First-principles data

Task: estimate the PBEsol result for tetragonal BeZn4STe4 (space group I-4, #82).
Answer: theoretical smallest direct gap 1.739 eV

Task: estimate the HSE06 result for orthorhombic Bi2SiO5 (space group Cmc21, #36) (+1.2% shear deformation between [001] and [010]).
Answer: theoretical smallest direct gap 4.020 eV

Task: estimate the HSE06 result for Be3ZnSe4 (space group P-43m) (+1% biaxial strain in the (110) plane).
Answer: theoretical smallest direct gap 3.534 eV

Q: What does WC give for tetragonal SrCaHf2N4 (space group P4mm, #99) ((001) biaxial strain, ε = +0.8%)?
A: The theoretical smallest direct gap is 1.486 eV.

Task: estimate the PBEsol result for H4SnN2F2 (space group C2/m).
Answer: theoretical smallest direct gap 3.323 eV

Q: What does HISS give for triclinic Y2W2Se9 (space group P-1, #2)?
A: The theoretical smallest direct gap is 0.962 eV.

Q: What does HSE06 give for tetragonal ZnSiSb2 (space group I-42d, #122) ((100) biaxial strain, ε = +0.5%)?
A: The theoretical smallest direct gap is 1.262 eV, the energy relative to the unstrained cell is 0.403 meV/atom and the mean in-plane stress, positive in tension is 0.464 GPa.

Q: What does HSE06 give for trigonal Mg2CdZnSe4 (space group P3m1, #156)?
A: The theoretical smallest direct gap is 2.354 eV.

Task: estimate the AM05 result for orthorhombic ZnGaNO (space group Pca21, #29).
Answer: theoretical smallest direct gap 1.358 eV

Q: What does HSE12 give for orthorhombic MgZnSSe (space group Pmm2, #25) ((001) biaxial strain, ε = +2%)?
A: The theoretical smallest direct gap is 3.463 eV, the energy relative to the unstrained cell is 3.314 meV/atom and the mean in-plane stress, positive in tension is 1.282 GPa.

Q: What does r2SCAN+D3(BJ) give for tetragonal Zn2SnGeAs4 (space group I-4, #82)?
A: The theoretical smallest direct gap is 0.480 eV.

Q: What does r2SCAN give for cubic SrGeBr6 (space group Fm-3m, #225)?
A: The theoretical smallest direct gap is 0.634 eV.

Task: estimate the SCAN0 result for cubic Sr3PCl3 (space group Pm-3m, #221).
Answer: theoretical smallest direct gap 3.364 eV

Q: What does GW (G0W0 from HSE06) give for rhombohedral Zn2InAl3O8 (space group R-3m, #166)?
A: The theoretical smallest direct gap is 5.683 eV.

Task: estimate the HSE12s result for CaZnP (space group C2/m) (+2% uniaxial strain along [010]).
Answer: theoretical smallest direct gap 1.176 eV, energy relative to the unstrained cell 2.137 meV/atom and uniaxial stress, positive in tension 1.532 GPa

Q: What does M06-SX give for monoclinic In3AsS3 (space group Cm, #8)?
A: The theoretical smallest direct gap is 1.449 eV.

Q: What does TASK give for Cd2SSe (space group Pmc21)?
A: The theoretical smallest direct gap is 2.331 eV.

Task: estimate the PBEsol result for Hf3ZrO8 (space group P-4m2) (-2.25% biaxial strain in the (100) plane, other dimensions held).
Answer: theoretical smallest direct gap 4.321 eV

Task: estimate the M05-2X result for cubic Au2S (space group Pn-3m, #224) (at p = 1 GPa).
Answer: theoretical smallest direct gap 5.278 eV

Q: What does vdW-DF2 give for monoclinic AlB3N3P (space group Cm, #8)?
A: The theoretical smallest direct gap is 1.309 eV.

Task: estimate the r2SCAN+SOC result for cubic NaCdIrH6 (space group F-43m, #216) (at p = 7.5 GPa).
Answer: theoretical smallest direct gap 4.038 eV

Q: What does HSE06 give for orthorhombic NaYSeTe (space group I212121, #24)?
A: The theoretical smallest direct gap is 3.189 eV.

Task: estimate the HSE06 result for K2SnBr4 (space group C2/m).
Answer: theoretical smallest direct gap 3.278 eV

Q: What does HSE06 give for MgWS4 (space group P2/c) (-4.5% biaxial strain in the (100) plane, other dimensions held)?
A: The theoretical smallest direct gap is 0.434 eV, the energy relative to the unstrained cell is 47.20 meV/atom and the mean in-plane stress, positive in tension is -9.111 GPa.

Q: What does HSE06 give for rhombohedral RbRhSe2 (space group R-3m, #166)?
A: The theoretical smallest direct gap is 1.884 eV.

Experimentally, Cd0.6Mg0.4Te (alloy, F-43m) has a band gap of 2.35 eV (film, 5 K).
Q: What does DD-r2SCANH give for rhombohedral Mg2Cd3Te5 (space group R3m, #160) ((10-10) biaxial strain, ε = -3%)?
A: The theoretical smallest direct gap is 2.286 eV.

Task: estimate the DD-RSH-CAM result for rhombohedral K2PbGeBr6 (space group R3, #146).
Answer: theoretical smallest direct gap 3.750 eV

Q: What does RS-DDH give for monoclinic YScAl2N4 (space group C2/m, #12) ((001) biaxial strain, ε = +4.5%)?
A: The theoretical smallest direct gap is 2.376 eV.

Experimentally, unstrained BeSe (zincblende, F-43m) has a smallest direct gap of 5.5 eV (direct gap at zone centre).
Q: What does DD-r2SCANH give for zinc-blende BeSe (space group F-43m) (+3% biaxial strain in the (001) plane)?
A: The theoretical smallest direct gap is 5.485 eV.

Q: What does DD-PBE0 give for tetragonal Ba2InO3F (space group P4/nmm, #129) ((001) biaxial strain, ε = +2%)?
A: The theoretical smallest direct gap is 5.171 eV.

Q: What does AM05 give for rhombohedral BaCaBiSbO6 (space group R3, #146)?
A: The theoretical smallest direct gap is 2.756 eV.

Q: What does r2SCANh give for orthorhombic Sr2ZnO3 (space group Imm2, #44) (cell parameters taken from Sr2CdO3)?
A: The theoretical smallest direct gap is 3.032 eV.